crystal & space group & case & functional & result & expt. \\
\hline
InGaB2N4 & I-42m & - & MACE-MPA-0 (machine-learned potential) & Voigt–Reuss–Hill shear modulus 108.6 GPa; E$_{VRH}$ 279.6 GPa; single-crystal elastic constant C11 296.4 GPa; single-crystal elastic constant C12 159.1 GPa; single-crystal elastic constant C13 173.6 GPa; single-crystal elastic constant C33 384.1 GPa & - \\
orthorhombic In$_{2}$Ga$_{2}$Se$_{3}$S & No. 42 & - & PET-MAD-S 1.6 (machine-learned potential) & formation energy from the elements -0.61 eV per atom & - \\
orthorhombic Al$_{4}$CO$_{4}$ (aluminum tetraoxycarbide) & No. 36 & - & r²SCANh & onset energy of strong light absorption (abs. coeff. 10/μm) 5.975 eV; spectral reflectance at 589 nm 7.628 %; 589 nm refractive index 1.763; absorption index k at 589 nm 0.000; 193 nm refractive index 2.165; absorption index k at 193 nm 0.181 & Al4CO4 (orthorhombic): refractive index = 2.01 (at 589 nm, greatest principal value) \\
trigonal Ni$_{2}$Pd$_{4}$Cu$_{3}$Sn$_{3}$ & No. 156 & - & r2SCAN & formation energy from the elements -0.21 eV per atom & - \\
rhombohedral Ti$_{3}$TaC$_{2}$N$_{2}$ & No. 166 & - & GFN1-xTB (tight binding) & mean atomic volume 9.1 A^3/atom & - \\
monoclinic LaYbH$_{2}$O$_{4}$ & No. 6 & - & PBEsol & onset energy of strong light absorption (abs. coeff. 10/μm) 4.926 eV; spectral reflectance at 589 nm 12.09 %; 589 nm refractive index 2.066; absorption index k at 589 nm 0.000; 193 nm refractive index 2.329; absorption index k at 193 nm 0.864 & - \\
SiH2F2 & C2/c & - & DD-r²SCANH & calculated band-gap energy 10.85 eV & - \\
triclinic Ba$_{2}$SrCaS$_{4}$ & No. 2 & - & r2SCAN & hole effective mass (harmonic mean over directions) 0.593 mₑ; ΔE relative to the P2/m configuration 20.71 meV per atom & - \\
rhombohedral SrPtBr$_{6}$ & No. 148 & on the lattice of SrNiBr6 & LDA & calculated smallest direct gap 1.315 eV & - \\
trigonal PtCo$_{4}$Pd & No. 156 & - & PBEsol & net magnetization 1.24 Bohr magnetons per atom & - \\
Zn2GeSiAs4 & I-42m & - & PBEsol & mean atomic volume 21.9 A^3/atom & - \\
tetragonal NpCuNO & No. 129 & - & PBEsol & formation energy from the elements -1.04 eV per atom & - \\
paraelectric thiourea (CH$_{4}$N$_{2}$S) & - & at 4.5 GPa & LDA & mean atomic volume 7.9 A^3/atom & CH4N2S (Pnma) at ambient pressure: volume = 11.27 Å³/atom (diffraction) \\
tetragonal Ca$_{2}$MgAuN & No. 123 & - & r2SCAN & DOS near E$_{F}$ (about ±0.2 eV) 0.496 states/eV per atom; Voigt–Reuss–Hill shear modulus 35.66 GPa; E$_{VRH}$ 90.88 GPa; single-crystal elastic constant C11 124.5 GPa; single-crystal elastic constant C12 26.45 GPa; single-crystal elastic constant C13 42.11 GPa & - \\
monoclinic C$_{14}$H$_{4}$S$_{12}$ & No. 4 & -2.4% uniaxial strain along [100], other dimensions held & HSE06+D3 & average distance from each atom to its closest neighbor 1.432 Å; shortest bond length from S to its first coordination sphere 1.730 Å; distance from S to its farthest first-shell neighbor 1.752 Å & - \\
monoclinic C$_{4}$H$_{4}$N$_{8}$ & No. 14 & - & LDA & electron effective mass m* 1.63 mₑ & - \\
MnNb2S4Se2 & P3m1 & spins alternating (0001) planes & HSE06 & net magnetization 0.00 Bohr magnetons per atom & - \\
monoclinic GeMoSe$_{3}$Te & No. 6 & - & HSE06 & DOS near E$_{F}$ (about ±0.2 eV) 0.270 states/eV per atom & - \\
hexagonal TaP (tantalum phosphide) & No. 194 & - & PET-OMAD-S (machine-learned potential) & Voigt–Reuss–Hill shear modulus 27.16 GPa; E$_{VRH}$ 77.21 GPa; single-crystal elastic constant C11 216.8 GPa; single-crystal elastic constant C12 215.3 GPa; single-crystal elastic constant C13 35.91 GPa; single-crystal elastic constant C33 471.6 GPa & - \\
orthorhombic Y$_{2}$Ir$_{2}$Co & No. 71 & - & PET-OMat-S (machine-learned potential) & Voigt–Reuss–Hill shear modulus 36.00 GPa; E$_{VRH}$ 98.50 GPa; Hill-averaged Poisson ratio 0.368; longitudinal acoustic velocity (polycrystalline average) 4.036 km/s; aggregate shear-wave velocity V$_{S}$ 1.843 km/s; Debye temperature derived from elastic moduli 229.9 K & - \\
orthorhombic HfZr$_{2}$CoNi$_{2}$Al$_{3}$ & No. 38 & +2% biaxial strain in the (001) plane, other dimensions held & HSE06 & DOS near E$_{F}$ (about ±0.2 eV) 0.479 states/eV per atom; strain energy 12.27 meV per atom; direction-averaged in-plane stress σ$_{ip}$ (positive for tension) 6.086 GPa & - \\
monoclinic Fe$_{2}$RuNi$_{2}$Cu & No. 5 & spins up-up-down & LDA & net magnetization 0.22 Bohr magnetons per atom & - \\
trigonal Zn$_{4}$TaNbO$_{9}$ & No. 158 & - & PBEsol & mean atomic volume 10.9 A^3/atom & - \\
orthorhombic FeTi$_{2}$Si$_{2}$ & No. 71 & - & PBEsol & mean atomic volume 13.5 A^3/atom & - \\